Calculated properties

Au2GeMoO6 (space group P-4); r²SCAN; formation energy -1.3 eV/atom
β-silver orthovanadate; r²SCAN; formation energy -1.2 eV/atom
Ti2RuO (titanium ruthenium oxide) (space group Pmm2); r²SCAN; formation energy -1.7 eV/atom
Ni2NbO5 (nickel niobium oxide) (space group Cc); r²SCAN+U; formation energy -1.9 eV/atom
Zn2AuSbO6 (space group I212121); r²SCAN+rVV10; formation energy -1.2 eV/atom
Co6Ir (space group C2/c); r²SCAN; formation energy 0.0 eV/atom
intermetallic TiVZn4 (space group F-43m); r²SCAN; formation energy -0.2 eV/atom
CoGe7 (cobalt germanide) (space group P-1); r²SCAN; formation energy 0.1 eV/atom
YbNi3 (space group R-3m); r²SCAN; formation energy -0.3 eV/atom; vs experiment: formation enthalpy = -104 kJ/mol
Nb5V2N8 (niobium vanadium nitride) (space group Cmcm); r²SCAN; formation energy -1.2 eV/atom
Co2PtB (cobalt platinum boride) (space group Cmcm); r²SCAN; formation energy -0.1 eV/atom
Al4As2Se3 (space group Imm2); r²SCAN+rVV10; formation energy -0.8 eV/atom
Fe12V5O26(PO4) (space group C2); r²SCAN+U; formation energy -2.0 eV/atom
MnAlO2 (space group R-3m); r²SCAN; formation energy -2.5 eV/atom
LiSi3N4 (space group Pbcn); r²SCAN; formation energy -1.2 eV/atom
GeMo2N4 (space group Fdd2); r²SCAN; formation energy -0.4 eV/atom